Calculated properties

DFT (r2SCAN) predicts that trigonal Zn2CaP2 [#164] has a G of 51 GPa and an E of 124 GPa.
DFT (r2SCAN) predicts that YNi4Cu8 [I4/mmm] has a G of 60 GPa and an E of 159 GPa.
DFT (r2SCAN) gives monoclinic Mn3VP4 [#6] a G of 95 GPa and an E of 171 GPa.
DFT (r2SCAN) gives Nd5Ru19P12 [P-62m] a G of 96 GPa and an E of 252 GPa.
DFT (r2SCAN) gives tetragonal ordered GaSb0.5As0.5 [#122] a G of 40 GPa and an E of 100 GPa.
DFT (r2SCAN) gives orthorhombic Sn2PdCa [#63] a G of 27 GPa and an E of 70.4 GPa.
DFT (r2SCAN) predicts that trigonal Al2Cs2Sb2O7 [#164] has a G of 24 GPa and an E of 62 GPa.
DFT (r2SCAN) gives B2 ruthenium monoaluminide [#221] a G of 116.2 GPa and an E of 297 GPa. When it is measured, the shear modulus is 106 GPa (polycrystal, experimental column of Table 8) and the Young's modulus is 271 GPa (polycrystal, experimental column of Table 8).
DFT (r2SCAN) predicts that CaTcO3 [Pnma] has a G of 91 GPa and an E of 236 GPa.
DFT (r2SCAN) gives tetragonal Pt9Mn2Ta [#123] a G of 91 GPa and an E of 241 GPa.
DFT (r2SCAN) gives tetragonal SnGa2CdAs4 [#121] a G of 34 GPa and an E of 87.3 GPa.
DFT (r2SCAN) predicts that tetragonal Zn2GeS4 [#121] has a G of 28 GPa and an E of 69 GPa.
DFT (r2SCAN) gives orthorhombic GaY3O6 [#36] a G of 68 GPa and an E of 178 GPa.
DFT (r2SCAN) predicts that orthorhombic AlCo2Gd2 [#71] has a G of 31 GPa and an E of 82 GPa.
DFT (r2SCAN) gives hexagonal potassium calcium fluorocarbonate [#187] a G of 31 GPa and an E of 80 GPa.
r2SCAN+rVV10 gives berndtite (stannic sulfide) [#164] a G of 23 GPa and an E of 56 GPa.
DFT (r2SCAN) predicts that orthorhombic Sn2TiO6 [#60] (no spin) has a G of 95.2 GPa and an E of 248 GPa.
r2SCAN+U predicts that CaVSiO5 [C2/c] has a G of 74 GPa and an E of 189 GPa.
DFT (r2SCAN) predicts that Ca2AgGe2 [C2/m] has a G of 37 GPa and an E of 92 GPa.
DFT (r2SCAN) gives tetragonal BeCa2N2 [#139] a G of 44 GPa and an E of 113 GPa.
r2SCAN+rVV10 predicts that Sb2Te3 [Pnma] has a G of 9 GPa and an E of 24 GPa. In the lab, Sb2Te3 (R-3m) shows a shear modulus of 18 GPa (polycrystal, 300 K, resonant ultrasound) and a Young's modulus of 45 GPa (polycrystal, 300 K, resonant ultrasound).
r2SCAN+U gives BaFe12O19 [P63/mmc] a G of 81.3 GPa and an E of 212 GPa. In the lab, it shows a Young's modulus of 180 GPa (ceramic, 296 K, sintered magnet).
r2SCAN+rVV10 gives tetragonal ZnCdHg2S4 [#121] a G of 18 GPa and an E of 48 GPa.
DFT (r2SCAN) predicts that K2Mg3SiP4 [C222] has a G of 15 GPa and an E of 37 GPa.